Calculated properties

We ran GGA-PBEsol on a freestanding sheet of AlCl3 and found that its lowest optical phonon at the zone centre (negative if imaginary) is 110.7 cm⁻¹.
We ran GGA-PBE on Y2FeAlO6 [P4/mmm] (at 12 GPa) and found that its volume is 9.9 Å³ per atom.
When CoF$_{4}$Fe [No. 65] (-2.4% uniaxial strain along [010], other dimensions held) is calculated with SCAN, the net moment is 0.17 μB per atom.
We ran LDA on B$_{2}$Ga$_{3}$NP$_{4}$ [No. 160] and found that its volume is 14.6 Å³ per atom.
We ran PBEsol+D3(BJ) on Se (elemental selenium) [No. 152] (+3% biaxial strain in the (0001) plane, other dimensions held) and found that its lowest optical phonon at the zone centre (negative if imaginary) is 130.8 cm⁻¹.
When ordered Hf$_{0.25}$Zr$_{0.75}$O$_{2}$ [No. 121] is calculated with GGA-PBE, the lattice constant a is 5.115 Å, the lattice constant c is 10.56 Å, the density is 6.976 g/cm³ and the mean distance to the nearest neighbour is 2.075 Å.
When ordered HfS$_{1.5}$Te$_{0.5}$ [No. 156] is calculated with PBE+D3(BJ), the density is 6.983 g/cm³, the mean distance to the nearest neighbour is 2.609 Å, the lattice constant a is 3.557 Å, the lattice constant c is 12.61 Å and the mean distance from the Hf site to its 6 nearest neighbours is 2.645 Å.
When B2 nickel monoaluminide (+1% biaxial strain in the (001) plane, other dimensions held) is calculated with MEAM (force field) (remark: without LO-TO splitting), the top optical phonon is 298 cm⁻¹.
When Ti2CdSi [P4/mmm] is calculated with GGA-PBEsol, the density of states within about 0.4 eV of the Fermi level is 0.769 states/eV per atom and the energy relative to the Pmmm order is 26.50 meV/atom.
We ran LDA on AgIn [No. 123] (-0.5% biaxial strain in the (100) plane) and found that its density of states within about 0.2 eV of the Fermi level is 0.333 states/eV per atom and its mean Fermi velocity is 11.93 10⁵ m/s.
When CdGeLa$_{2}$ [No. 38] (on the lattice of La2CdSi) is calculated with r²SCAN, the density of states within about 0.2 eV of the Fermi level is 0.941 states/eV per atom and the mean Fermi velocity is 2.070 10⁵ m/s.
When Ga$_{2}$N$_{6}$Sc$_{3}$Y [No. 25] is calculated with GGA-PBE, the mean electron mass is 0.38 electron masses.
When HfZrTi2N4 [Pmmm] is calculated with SCAN (remark: doubtful: it includes the strain energy of another functional's geometry), the energy of formation is -1.93 eV per atom.
Experimentally, MgTiO3 (R-3) has a formation enthalpy of -1570 kJ/mol (298 K, Kubaschewski's thermochemical tables). We ran PW91 on MgTiO$_{3}$ (magnesium metatitanate) [No. 15] (remark: doubtful: it includes the strain energy of another functional's geometry) and found that its energy of formation is -2.93 eV per atom.
When CdCl$_{6}$PbSn [No. 149] is calculated with GGA-PBEsol, the mean electron mass is 0.37 electron masses.
When I$_{2}$N$_{2}$TiZr [No. 25] (-2.4% uniaxial strain along [100], other dimensions held) is calculated with optB88-vdW, the energy relative to the unstrained cell is 6.962 meV/atom and the uniaxial stress, positive in tension is -4.095 GPa.
We ran HSE06@PBE on Y2GeSiO7 [Cm] (+0.75% biaxial strain in the (010) plane) and found that its theoretical smallest direct gap is 6.131 eV.
When Hf$_{2}$O$_{8}$SiSn [No. 6] is calculated with HSE06@PBE, the theoretical band gap is 4.66 eV.
We ran PBE+rVV10L on ordered Si$_{0.5}$Ge$_{0.25}$Sn$_{0.25}$ [No. 156] (+1.6% biaxial strain in the (11-20) plane) and found that its theoretical band gap is 0.00 eV.
When ordered Al$_{0.5}$Ga$_{1.5}$O$_{3}$ [No. 8] (+1.5% biaxial strain in the (001) plane) is calculated with GGA-PBEsol, the longest distance from O to its first shell of neighbours is 2.090 Å and the strain normal to the (001) plane is -0.880 %.
We ran GGA-PBE on monoclinic zinc tungsten oxide (+2% biaxial strain in the (100) plane, other dimensions held) and found that its energy relative to the unstrained cell is 8.147 meV/atom and its mean in-plane stress, positive in tension is 5.834 GPa.
We ran GGA-PBEsol on Co$_{2}$SiW [No. 225] and found that its energy of formation is -0.09 eV per atom.
When CrN$_{3}$NbV [No. 189] is calculated with GGA-PBE, the density of states within about 0.4 eV of the Fermi level is 0.367 states/eV per atom, the spin polarisation near the Fermi level is 28.12 %, the largest spin moment on one atom is 1.140 μB and the energy relative to the P-6 order is -5.045 meV/atom.
We ran LDA on FeSiZn$_{2}$ [No. 225] (remark: not the ground state) and found that its net moment is 0.32 μB per atom.
When K$_{3}$NbO$_{9}$Ta$_{2}$ [No. 123] is calculated with GGA-PBEsol, the lattice constant a is 3.987 Å, the lattice constant c is 11.96 Å, the density is 6.253 g/cm³, the mean distance to the nearest neighbour is 2.156 Å, the shortest distance from O to its first shell of neighbours is 1.987 Å and the longest distance from O to its first shell of neighbours is 1.997 Å.
Measurements on AlMn2V (L21, Fm-3m) find an ordered moment of 1.5 μB (for Mn, 298 K, neutron powder diffraction). We ran GGA-PBE on AlMn$_{2}$V [No. 123] (remark: doubtful) and found that its density of states within about 0.4 eV of the Fermi level is 0.645 states/eV per atom, its largest spin moment on one atom is 1.480 μB and its energy relative to the Fm-3m order is 27.76 meV/atom.
Experimentally, unstrained TaAl3 (I4/mmm) has a band gap of 0 eV (metallic, no gap). When D022 tantalum trialuminide [No. 139] (on the lattice of MoAl3) is calculated with GGA-PBE, the theoretical band gap is 0.00 eV.
We ran GGA-PBE on Ba2NiMoSe6 [Fm-3m] (at 3 GPa) (remark: doubtful) and found that its spin polarisation near the Fermi level is 19.82 % and its largest spin moment on one atom is 0.995 μB.
Experiment gives unstrained TiO2 (anatase, I41/amd) an electron mass of 1 m_e (single crystal). We ran GGA-PBE on TiO$_{2}$ (titania) [No. 154] (+2.4% biaxial strain in the (0001) plane) and found that its mean electron mass is 1.19 electron masses.
Experimentally, unstrained Co3S2Sn2 (R-3m) has a volume of 15.54 Å³/atom (diffraction). We ran MACE-MPA-0 (machine-learned potential) on Co$_{3}$S$_{2}$Sn$_{2}$ [No. 166] (-0.5% biaxial strain in the (0001) plane) and found that its volume is 15.4 Å³ per atom.
Experimentally, LaAlO3 (perovskite, R-3c) has a band gap of 5.6 eV. We ran LDA on cubic perovskite lanthanum aluminum oxide and found that its theoretical smallest direct gap is 3.394 eV.
When O$_{5}$SiZn$_{3}$ [No. 129] (-1% biaxial strain in the (001) plane) is calculated with LDA, the mean electron mass is 0.28 electron masses.